Simulation summary

According to r2SCAN+U, Fe5Si3O12 (Cc, #9) has an electron effective mass along b of 13 m_0, an electron effective mass at 9° from the a axis of 16 m_0 and an electron effective mass me* at 9° from the (001) normal of 21 m_0.
Experimentally, Ca2Nb2O7 (Pna21) has a volume of 12.72 Å³/atom (diffraction). At the DFT-r2SCAN level, Ca2Nb2O7 (Cmc2_1, #36) shows an atomic volume of 13.0 Å³ per atom.